First-principles data

* MgCd2Zn3O6 (R3): SevenNet-l3i5 (machine-learned potential) stiffness matrix element C44 27.64 GPa
* In₂AlP₂As (P3m1, no. 156): LDA volume 24.0 Å³ per atom
* Heusler Cu₂CoSn, at 2 GPa: r²SCAN (remark: doubtful: the run may have ended in a false, metastable or unconverged electronic or spin state) DOS within ~0.2 eV of E_F 0.891 states/eV per atom, average Fermi velocity 3.158 10⁵ m/s, near-E_F spin polarization -68.59 %, largest local magnetic moment (spin contribution) 1.476 Bohr magnetons
* Ga₃AlO₆ (Cm, no. 8), +3% equibiaxial strain in (001), other strain components zero: PET-OMat-S (machine-learned potential) strain energy E_s 21.94 meV/atom, mean in-plane stress σ_∥ (positive = tensile) 10.46 GPa
* In₄AlN₂Sb₃ (R3m, no. 160): PBEsol ΔH_f 0.18 eV atom⁻¹
* rock-salt SiC (Fm-3m), +1.2% uniaxial strain along [111]: PBE (remark: without LO-TO splitting) highest-frequency Γ mode without LO–TO splitting 369 cm^-1; vs experiment: unstrained SiC (3-layer polytype, F-43m): highest zone-centre phonon = 795 cm⁻¹ (Raman)
* AgO₂ (Cmcm, no. 63): r²SCAN+rVV10 DOS within ~0.2 eV of E_F 0.638 states/eV per atom
* Na₂Be₂O₃ (P2₁/c, no. 14), sheared by +2.25% between the [001] and [010] axes: CHGNet 0.3.0 (machine-learned potential) minimum optical phonon frequency ω_min at the Γ point (imaginary modes negative) 108.6 cm^-1
* NbMo3S7Se (Pm), +3% biaxial strain in the (001) plane: GFN1-xTB (tight binding) (remark: doubtful: it relaxed to a cell whose proportions differ from the given one's by over 8%) volume 18.4 Å³ per atom
* AuAg₉In₂ (Cmmm, no. 65), at 3 GPa: r²SCAN lattice parameter a 5.778 Å, unit-cell parameter b 17.52 Å, lattice constant c 4.161 Å, mass per unit volume 11.02 g/cc, avg. NN distance r_NN 2.881 Å, smallest first-neighbour distance of indium 2.889 Å
* sellaite (MgF₂), +1.6% isotropic strain within the (001) plane: CHGNet 0.3.0 (machine-learned potential) strain energy E_s 2.517 meV/atom, mean in-plane stress σ_∥ (positive = tensile) 2.232 GPa
* AlSb (F4̄3m, no. 216), -1.2% isotropic strain within the (111) plane: PBEsol static relative permittivity 13.1; vs experiment: unstrained AlSb (F-43m): static permittivity = 11 (300 K)
* Ta₃O₇F (Cmmm, no. 65): PBE lattice parameter a 6.505 Å, unit-cell parameter b 10.80 Å, lattice constant c 3.875 Å, mass per unit volume 8.218 g/cc, avg. NN distance r_NN 1.984 Å; vs experiment: a = 6.478, b = 10.496, c = 3.907 Å (on the paper's own axes)
* thortveitite-type Mn₂P₂O₇, -0.5% isotropic strain within the (100) plane: LDA (remark: doubtful) calculated electronic band gap 1.12 eV
* fcc Cu: optB86b-vdW bulk modulus K 150 GPa; vs experiment: bulk modulus = 133 GPa (fcc)
* SrPbHf₂O₆ (I4mm, no. 107): PBE calculated minimum direct band gap 3.618 eV